Li$_{3}$NbO$_{8}$ (I$\bar{4}$2m) was studied in MACE-MPA-0 (machine-learned potential), where its shear modulus (Hill average) equals 26.66 GPa, its Young's modulus (Hill average) equals 69.34 GPa, its elastic constant C11 equals 124.8 GPa, its elastic constant C12 equals 46.99 GPa, its elastic constant C13 equals 33.84 GPa and its elastic constant C33 equals 69.29 GPa.

Within WC, SrInVO$_{4}$ (I4mm) (at 7.5 GPa) is found to have a spin polarisation near the Fermi level of 26.70 % and a largest spin moment on one atom of 0.890 μB.

Within r²SCAN, ZnPbSSe (R3m) (remark: doubtful: it includes the strain energy of another functional's geometry) is found to have an energy of formation of -0.59 eV per atom.

In$_{5}$GaP$_{5}$Sb (P3m1) was studied in r²SCAN, where its bulk modulus equals 63 GPa.

WMoO6 (P4mm) was studied in PET-OMAD-S (machine-learned potential) (remark: without LO-TO splitting), where its top optical phonon equals 997 cm⁻¹.

Within MACE-MPA-0 (machine-learned potential), AuInSn (Cm) (+1% biaxial strain in the (001) plane) is found to have an energy relative to the unstrained cell of 1.162 meV/atom and a mean in-plane stress, positive in tension of 0.723 GPa.

Pd$_{2}$Co$_{7}$Sn$_{3}$ (P3m1) was studied in WC, where its net moment equals 0.77 μB per atom.

Experimentally, Sn (Fd-3m) has a volume of 34.19 Å³/atom (diffraction). Within DFT-LDA, α-Sn (Fd-3m) is found to have a volume of 33.7 Å³ per atom.